DFT results

We ran SCAN on CdZnO2 (P3m1) (-1.5% biaxial strain in the (0001) plane) and found that its volume per atom is 13.7 Å³/atom.
We ran PBE on Al4NAs3 (Amm2) and found that its volume per atom is 19.9 Å³/atom.
When ZrGe3O8 (P2/m) is calculated with PBE, the volume per atom is 10.8 Å³/atom.
When SrGaGeH (P3m1) is calculated with PBEsol, the volume per atom is 19.2 Å³/atom.
We ran MACE-MPA-0 (machine-learned potential) on Ba2BiTaO6 (R-3) (+1% equibiaxial strain in (0001)) and found that its volume per atom is 16.5 Å³/atom.
When ordered NbAs0.75P0.25 (C2) (-1.6% equibiaxial strain in (010)) is calculated with PBEsol, the volume per atom is 16.5 Å³/atom.
We ran PET-MAD-S 1.6 (machine-learned potential) on BaSrPb6 (Fm-3m) and found that its volume per atom is 32.8 Å³/atom.
We ran PET-OMat-S (machine-learned potential) on NaMnAsO4 (Pnma) (remark: not the ground state) and found that its volume per atom is 13.4 Å³/atom. Measurements on NaMnAsO4 (Pnma) find a volume of 12.76 Å³/atom (diffraction).
We ran rev-vdW-DF2 on PI3 (R-3) and found that its volume per atom is 36.8 Å³/atom.
When hcp Mg is calculated with CHGNet 0.3.0 (machine-learned potential), the volume per atom is 22.8 Å³/atom. Measurements on it find a volume of 23.79 Å³/atom (diffraction).
When Ba3SrTa2O9 (P-3m1) (+0.8% equibiaxial strain in (11-20)) is calculated with PET-MAD-S 1.6 (machine-learned potential), the volume per atom is 15.7 Å³/atom. Measurements on unstrained Ba3SrTa2O9 (P63/mmc) find a volume of 16.34 Å³/atom (diffraction).
When Hf6BSnSi (P-6) is calculated with BLYP, the volume per atom is 19.8 Å³/atom.
When AgCu11Al4 (P-4m2) is calculated with PET-OMAD-S (machine-learned potential), the volume per atom is 12.3 Å³/atom.
When Dy3Co9Al3Si2 (P-62m) is calculated with PBE, the volume per atom is 14.0 Å³/atom.
When GeSi2 (Imma) (external pressure of 4.5 GPa) is calculated with GFN1-xTB (tight binding), the volume per atom is 21.6 Å³/atom.
When AgAl4 (P-6m2) (+2% equibiaxial strain in (11-20)) is calculated with PET-MAD-S 1.6 (machine-learned potential), the volume per atom is 16.6 Å³/atom.